Calculated properties

Crystal; Symmetry; System; Method; Remark; Cell volume per atom [Å³/atom]; measured
L21 Ru2MnGa; -; -; rev-vdW-DF2; not the ground state; 13.2; -
Au3Ag; Pmm2, no. 25; at 4.5 GPa; r²SCAN-L; -; 17.4; -
Pb3Sn2Se4Te; R3m, no. 160; -; HSE03; -; 29.5; -
LaYGa2; P4/mmm, no. 123; -; PET-OMat-S (machine-learned potential); -; 24.8; -
NiO; R-3m, no. 166; -1% uniaxial strain along [1-100]; r²SCANh; -; 9.0; unstrained NiO (Fm-3m): volume = 9.12 Å³/atom (diffraction)
hcp Ir; P63/mmc; +2.4% biaxial strain in the (11-20) plane; GFN1-xTB (tight binding); doubtful; 15.6; unstrained Ir (Fm-3m): volume = 14.15 Å³/atom (diffraction)
TaSnSi2CGe3; Cm, no. 8; -; DFT (PBEsol); -; 20.6; -
Hf2ZrS2TeSe3; Cm, no. 8; -; r²SCAN+D3(BJ); -; 25.8; -
NaAuS; Cmcm; -; PET-OMat-S (machine-learned potential); -; 24.3; -
In3AlPAs3; Cm, no. 8; -; PET-OMat-S (machine-learned potential); -; 27.2; -
half-Heusler LiMgP; -; -; MS1; -; 17.7; -
LiLa2AuO2Te2; P-4m2; -; HISS; -; 21.7; -
CaGeO3 perovskite; Pnma, no. 62; -2.25% biaxial strain in the (100) plane; DFT (r2SCAN); -; 10.1; unstrained CaGeO3 (Pnma): volume = 10.32 Å³/atom (diffraction)
SrPt3Tl2; P6/mmm; -; PET-MAD-S 1.6 (machine-learned potential); -; 21.8; -
AgCu5; P4/mmm, no. 123; -; EAM (force field); -; 13.0; -
CoAsO4; C2/m, no. 12; -; DFT (LDA); -; 10.0; -
Al2LaInSi; I4mm, no. 107; -; DFT (PBEsol); -; 21.2; -
MgZr3N; Pmmm; -3.6% biaxial strain in the (100) plane; hybrid DFT (HSE06); -; 18.0; -
TaNb2HfN4; Pmm2, no. 25; -; hybrid DFT (HSE06); -; 10.9; -
Au2InSn7; P1, no. 1; -; DFT (PBEsol); -; 24.7; -
AlB4P3As2; R3m, no. 160; at 1.5 GPa; DFT (r2SCAN); -; 14.0; -
HfZr2; I4/mmm, no. 139; -; vdW-DF2; -; 24.1; -
MgIr2In; Fm-3m, no. 225; -; PET-OMat-S (machine-learned potential); -; 16.2; -
Rb2Ra2S2O; Cm, no. 8; -; PET-MAD-S 1.6 (machine-learned potential); -; 38.1; -
TaPtTl; F-43m; -; DFT (r2SCAN); -; 20.6; -
FrGaO2; I-42d, no. 122; -3.6% biaxial strain in the (001) plane; PET-MAD-S 1.6 (machine-learned potential); -; 18.5; -
Si7C; P-4m2; at 5 GPa; Tersoff (force field); -; 16.4; -
Ta2ZrVN4; P4mm, no. 99; -; DFT (r2SCAN); "not the ground state; doubtful"; 10.6; -
Mg2Sc2Cu4B; I4/mmm; -; DFT (r2SCAN); -; 15.3; -
ordered Mg0.6Hg0.4O; Immm, no. 71; -; DFT (r2SCAN); -; 11.7; -
NbIrCo; P6_3/mmc, no. 194; at 8 GPa; DFT (PBEsol); -; 13.3; -
Sn5Si7; Cm, no. 8; -; hybrid DFT (HSE06); -; 27.4; -